Calculated properties

compound; space group; system; theory; result; experimental value
YRh2; Fd-3m; -; SCAN; formation energy from the elements -0.8 eV atom⁻¹; formation enthalpy -196 kJ/mol, or -0.678 eV per atom (by direct-synthesis calorimetry)
cubic Li₂S; -; -; revPBE+D3; length of lattice vector a 5.499 Å; a = 5.72 Å (anti-fluorite, 298 K)
Ba₂ZnV₂O₈; #14; -; BEEF-vdW; V/N 16 Å³/atom; volume 15.12 Å³/atom (diffraction)
NaCl-type BaSe; -; structure relaxed with r2SCAN+rVV10; HLE17; calculated minimum vertical gap between the valence and conduction bands 3.13 eV; smallest direct gap 3.66 eV (NaCl type, single crystal, 2 K, direct gap at X point)